Computed values

Task: estimate the DFT-PBEsol result for orthorhombic Ni3Au3Sn2 (space group Amm2).
Answer: computed band gap 0.00 eV

Task: estimate the DFT (LDA) result for In2PAs (space group P-4m2) (+2% uniaxial strain along [001]).
Answer: computed band gap 0.00 eV

Task: estimate the PBE0 result for cubic magnesium monoxide (space group Fm-3m).
Answer: computed band gap 6.94 eV
Experiment gives it a band gap of 7.8 eV.

Task: estimate the r2SCAN0 result for ceria (ceric oxide) (space group Fm-3m) (ε_biax = +2% in the (111) plane, all other strains zero).
Answer: computed band gap 4.44 eV
In experiments on unstrained CeO2 (fluorite, Fm-3m), the band gap is 3.2 eV (single crystal, UV-visible absorption).